Experimentally, Ti4O5 (I4/m) has a = 6.632, c = 4.156 Å (tetragonal, phase stable below 720 C, X-ray diffraction). r2SCAN meta-GGA predicts that Ti4O5 (space group I4/m) has a lattice parameter a of 6.596 Å, a lattice parameter c of 4.143 Å, a mass density of 5.001 g/cm^3, a mean nearest-neighbor separation of 2.034 Å, a minimum first-shell distance around Ti of 2.002 Å and a d_max from Ti to its first coordination shell of 2.132 Å. As measured, Cu3PSe4 (Pmn21) has a = 7.697, b = 6.661, c = 6.381 Å (diffraction, on the paper's own axes). r2SCAN meta-GGA gives orthorhombic copper selenophosphate (space group No. 31) (+1% axial strain in the [100] direction) a lattice parameter a of 7.751 Å, a b lattice parameter of 6.639 Å, a lattice parameter c of 6.368 Å, a mass density of 5.447 g/cm^3, a mean nearest-neighbor separation of 2.316 Å and a minimum first-shell distance around P of 2.260 Å. DFT (PBEsol) predicts that cubic MnHg3Se4 (space group No. 215) (-0.5% (111) biaxial strain) has a lattice parameter a of 6.033 Å, a mass density of 7.355 g/cm^3, a mean nearest-neighbor separation of 2.551 Å, a minimum first-shell distance around Mn of 2.487 Å, a d_max from Mn to its first coordination shell of 2.490 Å and an out-of-plane strain ε⊥ for the (111) orientation of 0.497 %. r2SCAN meta-GGA gives monoclinic Si5C2Sn3 (space group No. 8) a lattice parameter a of 13.68 Å, a b lattice parameter of 3.313 Å, a lattice parameter c of 10.02 Å, a mass density of 4.600 g/cm^3, a mean nearest-neighbor separation of 2.151 Å and a cell angle beta (conventional cell) of 124.1 degrees. r2SCAN meta-GGA predicts that CeIrAl4Ga2 (space group P4/mmm) (at 6 GPa) has a lattice parameter a of 4.151 Å, a lattice parameter c of 8.057 Å, a mass density of 6.933 g/cm^3, a mean nearest-neighbor separation of 2.529 Å, a minimum first-shell distance around Ce of 3.158 Å and a d_max from Ce to its first coordination shell of 3.381 Å. HSE06 hybrid DFT predicts that tetragonal CdHgZn2S4 (space group No. 121) (-2% axial strain in the [001] direction) has a lattice parameter a of 5.678 Å, a lattice parameter c of 11.22 Å, a mass density of 5.249 g/cm^3, a mean nearest-neighbor separation of 2.410 Å, a minimum first-shell distance around S of 2.368 Å and a d_max from S to its first coordination shell of 2.545 Å. r2SCAN meta-GGA predicts that orthorhombic Hf5Pd (space group No. 65) (+0.5% axial strain in the [100] direction) has a lattice parameter a of 4.928 Å, a b lattice parameter of 15.15 Å, a lattice parameter c of 3.322 Å, a mass density of 13.38 g/cm^3, a mean nearest-neighbor separation of 2.892 Å and a minimum first-shell distance around Pd of 2.784 Å. r2SCAN meta-GGA gives tetragonal Ta7Si (space group No. 139) a lattice parameter a of 4.640 Å, a lattice parameter c of 13.04 Å, a mass density of 15.31 g/cm^3 and a mean nearest-neighbor separation of 2.829 Å. r2SCAN meta-GGA gives In8As3Sb5 (space group C222) (-0.8% uniaxial strain along [100]) a lattice parameter a of 3.190 Å, a b lattice parameter of 8.015 Å, a lattice parameter c of 32.17 Å, a mass density of 7.075 g/cm^3, a mean nearest-neighbor separation of 2.925 Å and a minimum first-shell distance around As of 2.811 Å. DFT (PBEsol) gives hexagonal Pt5Cu (space group No. 189) a lattice parameter a of 4.712 Å, a lattice parameter c of 4.553 Å, a mass density of 19.70 g/cm^3 and a mean nearest-neighbor separation of 2.721 Å. r2SCAN meta-GGA gives orthorhombic Ir7Pt (space group No. 42) (-1.5% axial strain in the [001] direction) a lattice parameter a of 5.489 Å, a b lattice parameter of 8.989 Å, a lattice parameter c of 9.332 Å, a mass density of 22.23 g/cm^3, a mean nearest-neighbor separation of 2.700 Å and a minimum first-shell distance around Pt of 2.705 Å. DFT (PBEsol) predicts that orthorhombic MnFeGe (space group No. 59) (+0.8% (001) biaxial strain) has a lattice parameter a of 3.154 Å, a b lattice parameter of 3.785 Å, a lattice parameter c of 6.405 Å, a mass density of 7.966 g/cm^3, a mean nearest-neighbor separation of 2.409 Å and a minimum first-shell distance around Fe of 2.407 Å.